Simulation summary

Crystal	Space group	Case	Theory	Remark	Result	measured
Li4Cu2Mn3F18	C2	-	PBE+U	-	largest spin moment on one atom 3.830 μB	-
LuNiSi3	Cmmm	-	PBE	-	largest spin moment on one atom 0.000 μB	-
spinel MgV2O4	Fd-3m	-	PBEsol	not the ground state	largest spin moment on one atom 1.484 μB	ordered moment 0.47 μB (for V, the component along c, at a low temperature, by neutron diffraction, on a single crystal)
manganese sulfide	R-3m	-1.2% isotropic strain within the (0001) plane	LDA	-	largest spin moment on one atom 4.343 μB	unstrained MnS (α, Fm-3m): ordered moment 5 μB (for Mn, 4.2 K)
HfFe6Ga6	Immm	-	PBE	-	largest spin moment on one atom 1.900 μB	-
Cd2 Mg1 Mn1 S4	Pm	strained +1.8% in shear between [100] and [001]	PBEsol	-	largest spin moment on one atom 4.236 μB; energy relative to the unstrained cell 0.345 meV/atom; shear stress 0.264 GPa	-
Co1 Ge12 Lu4	Im-3m	-	PBE	-	largest spin moment on one atom 0.760 μB	-
CdMnTe2	I-42d	-	RPBE	-	largest spin moment on one atom 4.067 μB	-
RbLi2MnO3	Pmmn	-	PBE+U	-	largest spin moment on one atom 3.730 μB	-
CoZnSiO4	Imma	-1% biaxial strain in the (100) plane	PBEsol	-	largest spin moment on one atom 2.480 μB; energy relative to the unstrained cell 2.456 meV/atom; mean in-plane stress, positive in tension -3.782 GPa	-
Cr3 Mn1 Si4	R3	-	PBE	doubtful	largest spin moment on one atom 1.018 μB	-
Ag1 Cr2 Cu1 O4	C2/m	-	r2SCAN0	-	largest spin moment on one atom 2.914 μB	-
F8 Mn1 Na2 Ti1	I-4	-	PBE+U	-	largest spin moment on one atom 4.650 μB	-
cobalt chromite	F-43m	(111) biaxial strain, ε∥ = -2.25%, ε⊥ = 0	PBE	-	largest spin moment on one atom 2.803 μB; energy relative to the unstrained cell 15.32 meV/atom; mean in-plane stress, positive in tension -10.42 GPa	-
F8 Mn1 Na5	C2/m	-	PBE+U	-	largest spin moment on one atom 3.830 μB	-
H2 Mn1 O2	-	isolated sheet, -1% in-plane biaxial strain	HSE06	-	largest spin moment on one atom 4.598 μB	-
Cr2 Ge1 I2 Pb1	-	isolated sheet, +1% in-plane biaxial strain	PBE	-	largest spin moment on one atom 3.928 μB; energy relative to the unstrained cell 0.574 meV/atom; mean in-plane stress, positive in tension 0.596 N/m	-
Co4 In1 P10	R3m	-	PBE	-	largest spin moment on one atom 0.000 μB	-
manganese sulfate	Cmcm	AFM, alternating (001) planes	r2SCAN+rVV10	-	largest spin moment on one atom 4.587 μB	MnSO4 (Cmcm): ordered moment 4.8 μB (for Mn, at 4.2 K, by neutron diffraction, on a polycrystal)
Mg1 Ni2 O3	P-3m1	-3% isotropic strain within the (0001) plane	PBEsol0	-	largest spin moment on one atom 1.700 μB	-
Na4Li2NiO4	P21/m	-	PBE+U	-	largest spin moment on one atom 1.780 μB	-
Mn3SnN	R-3m	+2.4% biaxial strain in the (0001) plane	HSE06	-	largest spin moment on one atom 3.437 μB	unstrained Mn3SnN (T1 tetragonal (c/a > 1)): ordered moment 3.5 μB (for Mn, Mn(III) site, approximate, preliminary data, neutron diffraction)
Mn2CrVO6	P21/m	-	r2SCAN	-	largest spin moment on one atom 4.440 μB	-
hübnerite (manganese tungstate)	-	magnetic ordering: ferromagnetic	PBE	-	largest spin moment on one atom 4.230 μB	MnWO4 (P2/c): ordered moment 4.6 μB (for Mn, at a low temperature, by neutron powder diffraction, on a polycrystal)
La1 Nd3 O14 Zr4	R-3m	-3% isotropic strain within the (11-20) plane	PBEsol	-	largest spin moment on one atom 2.830 μB; mean in-plane stress, positive in tension -9.970 GPa	-
Ba1 Cu1 F4	Cmc21	+3% isotropic strain within the (001) plane	PBE	-	largest spin moment on one atom 0.722 μB; energy relative to the unstrained cell 4.400 meV/atom; mean in-plane stress, positive in tension 1.702 GPa	-
perovskite gadolinium scandate	-	+2% isotropic strain within the (001) plane	LAK	-	largest spin moment on one atom 6.708 μB	-
nickel oxide	R-3m	strained +5.4% in shear between [1-100] and [0001]	PBEsol	-	largest spin moment on one atom 1.258 μB; energy relative to the unstrained cell 8.105 meV/atom; shear stress 5.463 GPa	unstrained NiO (rhombohedral, R-3m): ordered moment 2 μB (for Ni, neutron diffraction)
Zr2Mn3Fe9As7	P-6	-	PBE	-	largest spin moment on one atom 2.130 μB	-
zinc thiochromite	Fd-3m	lattice fixed to that of CdCr2S4	PW91	-	largest spin moment on one atom 3.002 μB	-
Na2MnZnSb2	P-4m2	+3% biaxial strain in the (001) plane	PBE	-	largest spin moment on one atom 3.855 μB; energy relative to the unstrained cell 7.917 meV/atom; mean in-plane stress, positive in tension 1.681 GPa	-
Ni1 O6 Sb1 V1	Cc	lattice fixed to that of NiVBiO6	r2SCAN+rVV10	-	largest spin moment on one atom 1.586 μB	-